{"formula": "Cu2Si", "sg": "P-62m", "case": "(10-10) surface, 21.9 Å film", "xc": "DFT-HSE06", "remark": "doubtful: it includes the strain energy of another functional's geometry", "surface energy γ [J/m²]": 1.13}
{"formula": "AgInSe2", "sg": "Pna21", "case": "(100) surface, 7.3 Å film", "xc": "HISS", "electron affinity χ [eV]": 4.29}
{"formula": "RhSbS", "sg": "P213", "case": "(001) surface, 6.0 Å film", "xc": "DFT-r2SCAN", "surface energy γ [J/m²]": 0.98}
{"formula": "Si6Ge5Sn", "sg": "P-4m2", "case": "neutral H interstitial, 24-atom cell, from the pure elements", "xc": "SG4", "remark": "doubtful: it includes the strain energy of another functional's geometry", "E_f [eV]": 1.20}
{"formula": "InGa₅Al₄P₆Sb₄", "sg": "C2", "xc": "DFT-HSE06", "density ρ [g cm⁻³]": 4.283, "average nearest-neighbor distance ⟨dNN⟩ [angstrom]": 2.476, "cell parameter a [angstrom]": 5.782, "b [angstrom]": 28.86, "cell parameter along the c axis [angstrom]": 5.782, "β (conventional cell) [degrees]": 90.02}
{"formula": "HfFe₅", "sg": "F4̄3m", "xc": "PET-OMat-S (machine-learned potential)", "formation energy [eV/atom]": -0.13}
{"formula": "PdSnS₄", "sg": "P1̄", "xc": "PBEsol+DMFT", "largest screened d-shell local moment in the paramagnetic phase [μ_B]": 0.000, "largest equal-time local magnetic moment of any d shell [μ_B]": 0.993}
{"formula": "Pb₂Sn₂SeTe₃ (100)", "sg": "C2/m", "case": "film thickness 14.5 Å", "xc": "r2SCAN+rVV10+SOC", "electron affinity χ [eV]": 4.34}
{"formula": "Sr₂PdAg (110)", "sg": "Fm3̄m", "case": "film thickness 13.2 Å", "xc": "HISS", "remark": "doubtful: it includes the strain energy of another functional's geometry", "surface energy γ [J/m²]": 0.49}
{"formula": "La₂O₃ (lanthanum(III) oxide)", "sg": "R3̄c", "case": "N_{O}, 1 of 18 replaced", "xc": "DFT-r2SCAN", "theoretical largest energy gap near the Fermi level [eV]": 2.425, "theoretical energy gap between occupied and unoccupied states [eV]": 1.050, "experiment": "undoped La2O3 (P-3m1): band gap 6.0 eV (approximate)"}
{"formula": "Ag3Cu2", "sg": "R-3m", "case": "neutral Ag vacancy (next to 9 Ag and 3 Cu), 35-atom cell", "xc": "r2SCAN+rVV10", "mean density of states in a window of roughly ±0.4 eV centred on EF [states/eV per atom]": 0.271}
{"formula": "Pd₅AuCu₂", "sg": "I4/mmm", "xc": "PET-OMAD-S (machine-learned potential)", "bulk modulus B0 [GPa]": 178}
{"formula": "Zr₄AuAs (101)", "sg": "P4/mcc", "case": "film thickness 8.4 Å", "xc": "DFT-PBEsol", "WF [eV]": 3.71}
{"formula": "chromium gallium carbide MAX phase", "xc": "PBEsol+DMFT", "largest screened d-shell local moment in the paramagnetic phase [μ_B]": 0.365, "largest equal-time local magnetic moment of any d shell [μ_B]": 1.949}
{"formula": "zinc-blende MgSe", "sg": "F-43m", "xc": "TASK", "theoretical largest energy gap near the Fermi level [eV]": 5.009, "theoretical energy gap between occupied and unoccupied states [eV]": 5.009, "experiment": "band gap 4.05 eV (zinc blende, 300 K)"}
{"formula": "Y₆GeTe₃Se₂", "sg": "C2/m", "xc": "DFT-PBEsol", "formation energy [eV/atom]": -1.55}
{"formula": "Cs₂CdGeSO₃", "sg": "P1", "xc": "DFT-r2SCAN", "volume [Å³ per atom]": 22.7}
{"formula": "ZnGa₂Po₂Te₂", "sg": "C2", "xc": "PET-MAD-S 1.6 (machine-learned potential)", "formation energy [eV/atom]": -0.36}
{"formula": "Cd3ZnS3Se", "sg": "Cm", "case": "In substituting for Zn, 1 in 4", "xc": "DFT-HSE06", "energy of substitution [eV]": 1.38}
{"formula": "CoRh₄PtNi₂", "sg": "Cm", "xc": "DFT-HSE06", "mean density of states in a window of roughly ±0.4 eV centred on EF [states/eV per atom]": 0.566, "spin polarisation of the electronic states near the Fermi level [%]": -20.13, "max. atomic spin moment ms [μ_B]": 2.431}
{"formula": "cubic tripotassium bismuthide", "case": "neutral Cuᵢ, simulation box of 32 atoms", "xc": "DFT-PBEsol", "remark": "doubtful: the moment doesn't fit the electron count, so bands are partly filled on this k-mesh", "theoretical energy gap between occupied and unoccupied states [eV]": 0.000}
{"formula": "Cs₂NiCl₅", "sg": "I4mm", "xc": "r2SCAN+rVV10", "electron effective mass [m_e]": 2.57}
{"formula": "Li₄Zn₂SiGeS₈", "sg": "C2", "xc": "DD-RSH-CAM", "median optical transition energy E_med [eV]": 8.570}
{"formula": "Ti₃Si", "sg": "Pm3̄n", "xc": "MS1", "mean density of states in a window of roughly ±0.4 eV centred on EF [states/eV per atom]": 1.336}
{"formula": "NaTlO₂", "sg": "P6₃/mmc", "case": "neutral V_{Na}, vs. pure elements, 32 atoms/cell", "xc": "r2SCAN+D3(BJ)", "E_f [eV]": 4.47}
{"formula": "HfTa2C2", "sg": "Immm", "case": "neutral C interstitial, 35-atom cell, from the pure elements", "xc": "PET-OMat-S (machine-learned potential)", "E_f [eV]": -1.50}
{"formula": "Rb₂SrCdAs₂", "sg": "P4̄m2", "case": "neutral Sr_{Rb}, simulation box of 24 atoms", "xc": "DFT-PBEsol", "theoretical largest energy gap near the Fermi level [eV]": 0.326, "theoretical energy gap between occupied and unoccupied states [eV]": 0.000}
{"formula": "CdInSbS", "sg": "R3m", "xc": "DFT-PBEsol", "Voigt–Reuss–Hill shear modulus [GPa]": 18.07, "polycrystalline Young's modulus (Hill) [GPa]": 48.08, "C11 [GPa]": 75.86, "C12 [GPa]": 34.65, "C13 [GPa]": 30.32, "C33 [GPa]": 83.22}
{"formula": "Cd₃Zn₂S₃Te₂ (100)", "sg": "I4̄m2", "case": "film thickness 6.3 Å", "xc": "N12", "valence band maximum below the vacuum level [eV]": 4.95}
{"formula": "Sc₂Fe₃Al (101̄0)", "sg": "P6₃/mmc", "case": "film thickness 12.9 Å", "xc": "DFT-r2SCAN", "net magnetization [Bohr magnetons per atom]": 0.91}
{"formula": "Y₃Ag₂Al (110)", "sg": "P4/mmm", "case": "film thickness 5.0 Å", "xc": "DFT-r2SCAN", "average nearest-neighbor distance ⟨dNN⟩ [angstrom]": 2.968, "film thickness (nucleus to nucleus) [angstrom]": 2.762, "shortest nearest-neighbor distance [angstrom]": 2.934}
{"formula": "CuO (copper(II) oxide)", "sg": "P4₂/mmc", "xc": "SevenNet-0 (machine-learned potential)", "volume [Å³ per atom]": 11.1, "experiment": "CuO (C2/c): volume 10.13 Å³/atom (diffraction)"}